DFT results

1. CaGaGeH (P3m1): PBE a-axis lattice constant 4.165 Å, ρ 4.210 g/cm3 [observed: a = 4.151, c = 4.8 Å (diffraction)]
2. HfSi3C4 (No. 156): PET-OMat-S (machine-learned potential) arithmetic mean of the Voigt and Reuss shear moduli 61.26 GPa, VRH-averaged elastic modulus E 164.9 GPa, C11 365.1 GPa, C12 86.79 GPa, C13 73.17 GPa, C33 411.6 GPa